DFT results

Q: What does DFT-r2SCAN give for tetragonal PtAu (space group P4/nmm)?
A: The basal-plane ρλ is 7.371 10⁻¹⁶ Ω m², the ρ_0λ along c is 12.99 10⁻¹⁶ Ω m² and the total energy with respect to the CuPt structure type is 5.56 meV per atom.

Task: estimate the MS1 result for orthorhombic Y2InSi (space group Amm2).
Answer: near-Fermi-level density of states (DOS, window half-width ≈ 0.2 eV) 0.639 states/eV per atom

Task: estimate the SCAN result for Ti2AlO (space group P63/mmc).
Answer: near-Fermi-level density of states (DOS, window half-width ≈ 0.2 eV) 0.637 states/eV per atom

Q: What does SCAN+rVV10 give for tetragonal Ir8CoRu (space group P4/m)?
A: The average volume per atom is 13.2 Å³/atom.

Q: What does DFT-PBEsol give for rhombohedral KSbSe2 (space group R-3m) (remark: doubtful)?
A: The harmonic mean of the directional hole effective masses is 1.088 mₑ.

Q: What does PET-OMat-S (machine-learned potential) give for tetragonal Mn4Al3Si (space group P4/mmm)?
A: The ΔE_f is -0.31 eV per atom.

Task: estimate the rVV10 result for trigonal TiSn3S5Se3 (space group P3m1).
Answer: elastic constant C33 36.25 GPa, elastic constant C44 8.03 GPa and isotropic Poisson ratio (VRH) 0.276

Task: estimate the DFT (LDA) result for hexagonal InZrAg (space group P63/mmc).
Answer: average volume per atom 19.2 Å³/atom

Q: What does PBEsol+D3 give for Al3As2Sb (space group P3m1) (+1% biaxial strain in the (0001) plane)?
A: The strain energy E_s is 2.179 meV per atom and the average in-plane stress (tensile positive) is 1.369 GPa.

Q: What does rev-vdW-DF2 give for monoclinic Sr4ZnCdAs4 (space group Cm) (using the Ca4ZnCdAs4 cell parameters)?
A: The calculated band gap E_g is 0.74 eV.

Task: estimate the DFT-PBEsol result for orthorhombic Ca3SiO (space group Imma) (uniaxially strained by -2.4% along [010]).
Answer: average volume per atom 19.9 Å³/atom
Experiment gives unstrained Ca3SiO (Pnma) a volume of 20.98 Å³/atom (diffraction).

Q: What does DFT-r2SCAN give for tetragonal YCoNiB2 (space group I-4m2)?
A: The intrinsic resistivity at 300 K is 17.4 μΩ cm.